First-principles data

* PSF$_3$ (space group Pmn2$_1$), external pressure of 1.5 GPa: HSE06+D3 a 6.419 angstrom, b lattice parameter 5.757 angstrom, length of lattice vector c 4.638 angstrom, crystal density 2.326 g/cm^3, avg. NN distance r$_{NN}$ 1.600 angstrom, minimum first-shell coordination distance d$_{min}$ of P 1.536 angstrom
* barium zirconium nitride BaZrN$_2$ (space group P4/nmm): r2SCAN a 4.170 angstrom, length of lattice vector c 8.402 angstrom, crystal density 5.831 g/cm^3, avg. NN distance r$_{NN}$ 2.236 angstrom [lab value: a = 4.161, c = 8.392 Å (powder, diffraction)]
* ordered Mn$_2$Ga$_{0.5}$Al$_{0.5}$ (space group Cmmm), (001) biaxial strain, ε = -3.6%: r2SCAN a 3.786 angstrom, b lattice parameter 8.496 angstrom, length of lattice vector c 4.020 angstrom, crystal density 8.127 g/cm^3, avg. NN distance r$_{NN}$ 2.316 angstrom, minimum first-shell coordination distance d$_{min}$ of Ga 2.416 angstrom
* Ga$_3$PAs$_2$ (space group P3m1), under uniaxial strain of +1.5% in the [0001] direction: r2SCAN a 3.945 angstrom, length of lattice vector c 9.838 angstrom, crystal density 4.883 g/cm^3, avg. NN distance r$_{NN}$ 2.414 angstrom, minimum first-shell coordination distance d$_{min}$ of As 2.437 angstrom, first-shell As bond distance (max.) 2.478 angstrom
* TaNbVN3 (space group Amm2): PBEsol a 2.795 angstrom, b lattice parameter 2.876 angstrom, length of lattice vector c 14.84 angstrom, crystal density 10.21 g/cm^3, avg. NN distance r$_{NN}$ 2.144 angstrom
* scandium nickel silicide ScNi$_2$Si$_2$ (space group I4/mmm): PBEsol a 3.776 angstrom, length of lattice vector c 9.516 angstrom, crystal density 5.348 g/cm^3, avg. NN distance r$_{NN}$ 2.382 angstrom [lab value: a = 3.806, c = 9.579 Å (tetragonal)]
* Au$_2$Ba$_4$AsP (space group P2/m): r2SCAN a 8.107 angstrom, b lattice parameter 4.760 angstrom, length of lattice vector c 8.247 angstrom, crystal density 5.819 g/cm^3, avg. NN distance r$_{NN}$ 3.278 angstrom, cell angle beta (conventional cell) 109.8 deg
* rhenium aluminum silicide ReAlSi (space group P4/nmm): PBEsol a 3.167 angstrom, length of lattice vector c 8.039 angstrom, crystal density 9.937 g/cm^3, avg. NN distance r$_{NN}$ 2.562 angstrom